When MgZn3O4 [Amm2] is calculated with rigid-ion Morse (force field), the cell volume per atom is 12 Å³/atom.

We ran PET-OMat-S (machine-learned potential) on Al4Co3 [Cm, No. 8] and found that its cell volume per atom is 13 Å³/atom.

When quartz (silica) [P3221, No. 154] is calculated with BKS (force field), the cell volume per atom is 13 Å³/atom. As measured, SiO2 (P3221) has a volume of 12.56 Å³/atom (diffraction).

When NbVCO [R3m] is calculated with PBEsol, the cell volume per atom is 10 Å³/atom.

When VHf2WO8 [C222, No. 21] is calculated with PBEsol, the cell volume per atom is 13 Å³/atom.

We ran SevenNet-l3i5+D3(BJ) (machine-learned potential) on CdCs2Se2O6 [R-3m, No. 166] and found that its cell volume per atom is 19 Å³/atom. As measured, it has a volume of 18.52 Å³/atom (298 K, diffraction).

We ran SevenNet-l3i5 (machine-learned potential) on YSc3AlN5 [Cm] and found that its cell volume per atom is 12 Å³/atom.

When Cr4CdMgSe8 [F-43m, No. 216] is calculated with PBEsol, the cell volume per atom is 22 Å³/atom.

When Al2NP [Pmn21, No. 31] is calculated with MACE-MPA-0 (machine-learned potential), the cell volume per atom is 15 Å³/atom.

We ran PET-OMAD-S+D3(BJ) (machine-learned potential) on ZrAsBr [P3m1, No. 156] and found that its cell volume per atom is 24 Å³/atom.

When high-temperature clinoenstatite (magnesium metasilicate) [C2/c, No. 15] is calculated with MACE-MPA-0 (machine-learned potential), the cell volume per atom is 11 Å³/atom. Measurements on MgSiO3 (Pbca) find a volume of 10.43 Å³/atom (diffraction).

We ran EAM (force field) on L10 NiCo and found that its cell volume per atom is 12 Å³/atom.

When GeSiO4 [C2221, No. 20] is calculated with PBEsol+U, the cell volume per atom is 13 Å³/atom.

We ran optB88-vdW on InYSi2O7 [C2, No. 5] and found that its cell volume per atom is 13 Å³/atom.

We ran rev-vdW-DF2 on BiAgPCl [R3m, No. 160] and found that its cell volume per atom is 24 Å³/atom.

We ran PET-OMat-S (machine-learned potential) on NaCl-type cadmium selenide and found that its cell volume per atom is 24 Å³/atom. Experiment gives CdSe (P63mc) a volume of 28.05 Å³/atom (diffraction).

We ran MACE-MPA-0 (machine-learned potential) on W3Re [Immm] and found that its cell volume per atom is 16 Å³/atom.

We ran PBE+D3(BJ) on GaAlSb2 [Cm] and found that its cell volume per atom is 29 Å³/atom.

We ran LDA+U on Ti3HfO8 [Immm, No. 71] and found that its cell volume per atom is 11 Å³/atom.

When indium bismuthide [F-43m, No. 216] is calculated with PET-MAD-S 1.6 (machine-learned potential), the cell volume per atom is 38 Å³/atom. In experiments on InBi (P4/nmm), the volume is 29.88 Å³/atom (diffraction).

We ran LDA on TiZrSe4 [P2/m, No. 10] and found that its cell volume per atom is 22 Å³/atom. Experiment gives it a volume of 23.13 Å³/atom (diffraction).

When ReSTe [F-43m] is calculated with PBEsol, the cell volume per atom is 21 Å³/atom. In experiments on it, the volume is 21.11 Å³/atom (296 K, diffraction).

We ran EAM (force field) on PtNi2 [P-3m1] and found that its cell volume per atom is 12 Å³/atom.

We ran PET-MAD-S 1.6 (machine-learned potential) on Ga10Sb7PAs2 [Pm, No. 6] and found that its cell volume per atom is 27 Å³/atom.